Simulation summary

r2SCAN predicts that rutile magnesium fluoride in P42/mnm, #136 has a lattice parameter along the a axis of 4.629 Å and a unit-cell parameter c of 3.053 Å. When it is measured, a = 4.623, c = 3.052 Å (tetragonal, 298 K).
r2SCAN gives cubic strontium fluoride a lattice parameter along the a axis of 5.788 Å. When SrF2 (Fm-3m) is measured, a = 5.8 Å (cubic, 300 K).
HSE06+D3 predicts that cubic Laves phase GdAl2 has a lattice parameter along the a axis of 7.758 Å. As measured, it has a = 7.9 Å (Cu2Mg type).
rVV10 gives Be3Al2Si6O18 in P6/mcc a lattice parameter along the a axis of 9.322 Å and a unit-cell parameter c of 9.275 Å. Experimentally, it has a = 9.215 Å (beryl, 298 K, X-ray diffraction).
PBE+D3 gives lanthanum oxybromide in P4/nmm, #129 a lattice parameter along the a axis of 4.138 Å and a unit-cell parameter c of 7.381 Å. In the lab, it shows a = 4.159, c = 7.392 Å.
PBEsol predicts that GdPdBi in F-43m, #216 has a lattice parameter along the a axis of 6.664 Å. In experiments on GdPdBi (F-43m), a = 6.691 Å (300 K, powder X-ray diffraction).
r2SCAN0 predicts that rock salt lanthanum monotelluride in Fm-3m, #225 has a lattice parameter along the a axis of 6.470 Å. Measurements on it find a = 6.42 Å (NaCl structure, X-ray powder diffraction).
r2SCAN+rVV10 predicts that copper(I) fluoride in F-43m, #216 has a lattice parameter along the a axis of 4.754 Å.
AM05 gives CaCu5-type lanthanum pentanickel a lattice parameter along the a axis of 4.909 Å and a unit-cell parameter c of 3.920 Å. Experimentally, it has a = 5.02, c = 3.96 Å (CaCu5 type).
optB88-vdW gives GdIr2 in Fd-3m, #227 a lattice parameter along the a axis of 7.610 Å. When it is measured, a = 7.55 Å (diffraction).
BEEF-vdW gives Mg7Si4O14(OH)2 in C2, #5 a lattice parameter along the a axis of 10.358 Å, a unit cell dimension b of 11.763 Å, a unit-cell parameter c of 5.740 Å and a crystallographic angle β of 126.40 degrees.
RPBE predicts that alpha-ThSi2-type LaSi2 in I41/amd has a lattice parameter along the a axis of 4.376 Å and a unit-cell parameter c of 13.950 Å. Experiment gives LaSi2 (I41/amd) a = 4.305, c = 13.84 Å.